crystal	space group	system	functional	remark	result	lab value
NiGeO3	R-3	-	HSE06	-	net magnetic moment 0.40 μB/atom	-
Sb2OS2	Cmc21	(100) surface, 3.9 Å film	TASK	doubtful: the cells may differ in a second way, such as a distortion that only some of them made, so their differences needn't come from the stated change	electron affinity 3.56 eV	-
tetragonal CrPO5	P4/n, tetragonal	-	rVV10	-	bulk modulus 49 GPa	-
trigonal TiTa3Nb2C3	P3m1, trigonal	neutral C monovacancy (site 1 of 3), 36-atom cell	r2SCAN+rVV10	-	density of states within about 0.4 eV of the Fermi level 0.563 states/eV per atom	-
monoclinic Al4PAsSb2(010)	Cm, monoclinic	6.2 Å film	MACE-MPA-0 (machine-learned potential)	-	surface energy 0.54 J/m2	-
trirutile-type MgBi2O6	-	-	HISS+SOC	-	computed band gap 2.12 eV	band gap = 1.66 eV (trirutile, powder, UV-Vis diffuse reflectance)
tetragonal SrMnNiGe2(100)	I-4m2, tetragonal	6.2 Å film	PBEsol	-	density of states within about 0.2 eV of the Fermi level 0.623 states/eV per atom; spin polarisation near the Fermi level -15.00 %; largest spin moment on one atom 3.181 μB	-
trigonal YFe2O6	P-31m, trigonal	-	PBEsol	-	largest spin moment on one atom 1.925 μB	-
rock-salt BaPo(110)	-	12.5 Å film	r2SCAN	-	electron affinity 2.44 eV	-
monoclinic Ca2Mn2P2N(010)	C2/m, monoclinic	5.5 Å film	PBEsol	-	net magnetic moment 0.25 μB/atom	-
La3Cr2N6	I4/mmm	(101) surface, 7.5 Å film	HSE06	doubtful	net magnetic moment 0.27 μB/atom	-
tetragonal ScZr2Al	P4/mmm, tetragonal	Hf on the Zr site, 6.25% Hf	rev-vdW-DF2	-	density of states within about 0.4 eV of the Fermi level 0.966 states/eV per atom	-
In2Al5GaSe4S4	Cm	-	TM	-	computed band gap 1.17 eV	-
monoclinic RbNaPb2Sb2	Cm, monoclinic	-	PBEsol	-	lattice constant a 7.852 Å; lattice constant b 4.554 Å; lattice constant c 11.97 Å; density 5.946 g/cm³; mean distance to the nearest neighbour 3.119 Å; mean distance from Na to its 7 nearest neighbours 3.305 Å	-
La2RhSn4	Amm2	(010) surface, 9.2 Å film	PBEsol	-	work function 3.50 eV	-
CsCaBr3	Cmcm	(100) surface, 4.3 Å film	PBEsol	-	ionization energy 6.90 eV	-